First-principles data

When Cr2O3 (space group R-3c) is calculated with optB88-vdW, the calculated band gap is 1.53 eV. When it is measured, the band gap is 3.3 eV (crystalline). We ran GGA-PBEsol on layered perovskite K2NiF4 and found that its lattice constant a is 3.986 Å, its lattice constant c is 12.95 Å, its density is 3.436 g/cm³ and its mean distance to the nearest neighbour is 2.169 Å. When K2NiF4 (I4/mmm) is measured, a = 4.01, c = 13.087 Å (298 K, powder X-ray diffraction). We ran PW91 on a two-dimensional (2D) nanosheet of WTe2 (-0.75% biaxial strain in its plane) and found that its density of states within about 0.2 eV of the Fermi level is 0.175 states/eV per atom. We ran GGA-PBE on InSc3N4 (space group P-6m2) and found that its lattice constant a is 3.744 Å, its lattice constant c is 9.217 Å, its density is 4.537 g/cm³, its mean distance to the nearest neighbour is 2.162 Å, its shortest distance from N to its first shell of neighbours is 2.162 Å and its longest distance from N to its first shell of neighbours is 2.406 Å. When ordered ZnGe0.5Si0.5N2 (space group P2_1, monoclinic) (+0.5% biaxial strain in the (001) plane) is calculated with DFT-LDA, the volume is 10.6 Å³/atom. When Mo2SSe2Te (space group P3m1) (P3m1 order with 23% unlike pairs) is calculated with PET-OMAD-S (machine-learned potential) (remark: doubtful: it includes the strain energy of another functional's geometry), the energy relative to the P3m1 order with 8% unlike pairs is -1.206 meV/atom. When Cu3O4 (space group Fd-3m, cubic) (on the lattice of Co3O4) is calculated with AM05, the density of states within about 0.4 eV of the Fermi level is 0.948 states/eV per atom and the largest spin moment on one atom is 0.000 μB. When Heusler Cu2NiSn is calculated with optB88-vdW, the density of states within about 0.2 eV of the Fermi level is 0.442 states/eV per atom and the mean Fermi velocity is 7.289 10⁵ m/s. We ran GGA-PBEsol on TiTa2V5C4 (space group P3m1, trigonal) and found that its lattice constant a is 2.951 Å, its lattice constant c is 18.54 Å, its density is 8.463 g/cm³, its mean distance to the nearest neighbour is 2.052 Å, its shortest distance from Ti to its first shell of neighbours is 2.107 Å and its longest distance from Ti to its first shell of neighbours is 2.107 Å. When HfAg (space group P4/nmm) is calculated with PET-OMAD-S (machine-learned potential), the lowest optical phonon at the zone centre (negative if imaginary) is 117.9 cm⁻¹. We ran PW91 on CuCrO2 (space group C2/m, monoclinic) (+0.5% biaxial strain in the (001) plane) and found that its magnetic moment is 0.00 μB/atom. When ordered In0.5Ga0.5As0.5Sb0.5 (space group R3m, rhombohedral) (+0.5% biaxial strain in the (0001) plane) is calculated with GGA-PBE, the strain normal to the (0001) plane is -0.238 %.